* BaPd5 (P6/mmm): the RPA on formation and cohesion (on r2SCAN's orbitals) cohesive energy in the random-phase approximation 3.62 eV per atom, ACFDT-RPA formation energy -0.342 eV per atom
* byströmite (MgSb$_2$O$_6$): the RPA on formation and cohesion (on r2SCAN's orbitals) cohesive energy in the random-phase approximation 4.37 eV per atom, ACFDT-RPA formation energy -1.98 eV per atom; vs measured: formation enthalpy -1743 kJ/mol (bystromite (tetragonal), powder, 298.15 K, high-temperature oxide melt solution calorimetry)
* zirconium molybdenum carbide (Zr$_2$Mo$_2$C$_3$) (R$\bar{3}$m, no. 166): the RPA on formation and cohesion (on r2SCAN's orbitals) cohesive energy in the random-phase approximation 7.13 eV per atom
* L21 Fe$_2$TiGa: the RPA on formation and cohesion (on r2SCAN's orbitals) cohesive energy in the random-phase approximation 4.23 eV per atom
* sodium iridium fluoride (NaIrF$_5$) (C2/c, no. 15): the RPA on formation and cohesion (on r2SCAN's orbitals) cohesive energy in the random-phase approximation 3.58 eV per atom, ACFDT-RPA formation energy -1.89 eV per atom